{"compound": "Ba₂HfPbO₆", "space_group": "P4/mmm", "method": "DFT-LDA", "computed smallest direct gap [eV]": 0.891}
{"compound": "Hf₂GeSiO₈", "space_group": "I4̄", "method": "DFT (PBE)", "computed smallest direct gap [eV]": 4.656}
{"compound": "rock-salt potassium fluoride", "method": "DFT-LDA", "computed smallest direct gap [eV]": 6.341, "measured": "band gap 10.8 eV"}
{"compound": "ScInAlN₃", "space_group": "Cm", "system": "-2.4% isotropic strain within the (001) plane", "method": "vdW-DF-C09", "computed smallest direct gap [eV]": 2.149}
{"compound": "zinc thiogallate", "space_group": "R3̄m", "method": "vdW-DF2", "computed smallest direct gap [eV]": 1.229}
{"compound": "cubic perovskite barium zirconate", "system": "ε_[111] = -2.4%, uniaxial", "method": "DFT (PBEsol)", "computed smallest direct gap [eV]": 3.111, "measured": "unstrained BaZrO3 (cubic perovskite, Pm-3m): smallest direct gap 4.89 eV (UV-visible transmittance)"}
{"compound": "zinc-blende aluminum phosphide", "system": "shear strain of +1.5% between the [110] and [001] directions", "method": "PW91", "computed smallest direct gap [eV]": 2.978, "measured": "unstrained AlP (zincblende, F-43m): smallest direct gap 3.58 eV (300 K)"}
{"compound": "HfZrTi2O8", "space_group": "C222", "system": "+0.75% biaxial strain in the (001) plane", "method": "B3LYP", "computed smallest direct gap [eV]": 4.056}
{"compound": "TlInZr₂O₆", "space_group": "Amm2", "method": "DFT (PBEsol)", "computed smallest direct gap [eV]": 1.615}
{"compound": "Si₅Ge₃", "space_group": "P4̄3m", "method": "GW (G₀W₀@PBE)", "computed smallest direct gap [eV]": 0.908}
{"compound": "BaGaBO₃H₂", "space_group": "P6₃/m", "system": "with the lattice vectors of BaGaBO₃F₂", "method": "DFT (PBEsol)", "computed smallest direct gap [eV]": 3.737}
{"compound": "calcium titanate", "space_group": "Pm3̄m", "system": "with the lattice vectors of SrTiO₃", "method": "PW91", "computed smallest direct gap [eV]": 2.289, "measured": "unstrained CaTiO3 (orthorhombic perovskite, Pnma): smallest direct gap 3.5 eV (Gamma-Gamma, approximate)"}
{"compound": "TiSiC2", "space_group": "P63mc", "system": "+2% biaxial strain in the (0001) plane", "method": "HSE06 hybrid DFT", "computed smallest direct gap [eV]": 1.898}
{"compound": "Li₂PbTeO₆", "space_group": "R3", "method": "HSE06 hybrid DFT", "computed smallest direct gap [eV]": 2.232}
{"compound": "4H-silicon carbide", "system": "ε_[112̄0] = +1%, uniaxial", "method": "HSE03", "computed smallest direct gap [eV]": 4.159, "measured": "unstrained SiC (3C, F-43m): smallest direct gap 6.0 eV (298 K)"}
{"compound": "CdZnTe₂", "space_group": "P4̄m2", "system": "+1.2% isotropic strain within the (110) plane", "method": "DFT (PBEsol)", "computed smallest direct gap [eV]": 0.736}
{"compound": "magnesium chloride", "space_group": "P4̄m2", "method": "PBE+D3(BJ)", "computed smallest direct gap [eV]": 5.021, "measured": "MgCl2 (R-3m): band gap 9.2 eV"}
{"compound": "SiP2O7", "space_group": "P63/m", "system": "started as P63/m", "method": "HSE06@PBE", "computed smallest direct gap [eV]": 8.129}
{"compound": "Hf₃Si₃N₈", "space_group": "P31c", "system": "with the lattice vectors of Ge₃Si₃N₈", "method": "r2SCAN meta-GGA", "computed smallest direct gap [eV]": 3.538}
{"compound": "Al₂BN₃", "space_group": "P3m1", "system": "P = 8 GPa", "method": "DFT (PBEsol)", "computed smallest direct gap [eV]": 4.711}
{"compound": "InGa₂P₂As", "space_group": "Imm2", "system": "ε_[100] = +2.4%, uniaxial", "method": "HSE06@PBE", "computed smallest direct gap [eV]": 1.488}
{"compound": "In₂AlSb₃", "space_group": "P3m1", "method": "r2SCAN meta-GGA", "computed smallest direct gap [eV]": 0.645}
{"compound": "Ga₄TeSeS₂", "space_group": "P3m1", "system": "-3% isotropic strain within the (0001) plane", "method": "GW (G₀W₀@PBEsol)", "remark": "doubtful: the step to a band edge, which was taken from another method's bands, may not hold here", "computed smallest direct gap [eV]": 1.140}
{"compound": "Rb₄TiSe₄", "space_group": "P4̄3m", "system": "with the lattice vectors of Cs₄TiSe₄", "method": "HSE06 hybrid DFT", "computed smallest direct gap [eV]": 3.257}